Task: estimate the PET-OMat-S (machine-learned potential) result for Ag4O4W (space group I4/mmm).
Answer: lowest zone-centre optic mode frequency (negative when imaginary) 31.08 cm-1

Task: estimate the DFT (PBEsol) result for the (11-20) surface of Ga2NAs (space group R3m) (7.2 Å film).
Answer: electron affinity (EA) 4.41 eV

Q: What does DFT (PBEsol) give for the (11-20) surface of InGa3As2Sb2 (space group P3m1) (8.6 Å film)?
A: The ionisation energy is 4.83 eV.

Q: What does DFT (PBEsol) give for Fe substituting for Ti in rhombohedral BaTiO3 (space group R3m) (1 in 7)?
A: The a is 5.592 angstrom, the c-axis lattice parameter is 6.856 angstrom, the avg. dopant–NN distance (6 neighbors) is 1.932 angstrom and the relative change in volume per atom is -2.465 %.

Task: estimate the PET-MAD-S 1.6 (machine-learned potential) result for BaCu2S2 (space group I4/mmm).
Answer: mean atomic volume 19.0 A^3/atom
In the lab, BaCu2S2 (Pnma) shows a volume of 19.51 Å³/atom (diffraction).

Task: estimate the MACE-MPA-0 (machine-learned potential) result for Ge3NiPd3Pt2 (space group Pm).
Answer: mean atomic volume 15.0 A^3/atom

Q: What does DFT (r2SCAN) give for a sheet of Ge3O9Sb2?
A: The electron affinity (EA) is 1.99 eV.

Q: What does DFT (PBE) give for an O dopant on a N site (O_N) (next to 2 B) in a sheet of AlBN2 (1 in every 16 substituted)?
A: The a is 2.784 angstrom, the cell parameter along the b axis is 4.999 angstrom, the vertical distance between the top and bottom atoms is 0.000 angstrom, the avg. dopant–NN distance (2 neighbors) is 1.703 angstrom and the relative change in area per atom is 0.419 %.

Q: What does DFT (PBEsol) give for zirconium germanate (space group Cmmm)?
A: The conduction-band effective mass is 0.37 m₀.

Q: What does revTPSS give for AgLiMg2 (space group Fm-3m)?
A: The DOS near EF (about ±0.4 eV) is 0.318 states/eV per atom.

Q: What does MACE-MPA-0 (machine-learned potential) give for BaNb3O9Sr2 (space group P-3m1)?
A: The formation enthalpy is -2.91 eV/atom.

Q: What does PBE0@PBE give for a sheet of beta-magnesium chloride (space group P-3m1) (2L)?
A: The electron affinity (EA) is 1.53 eV.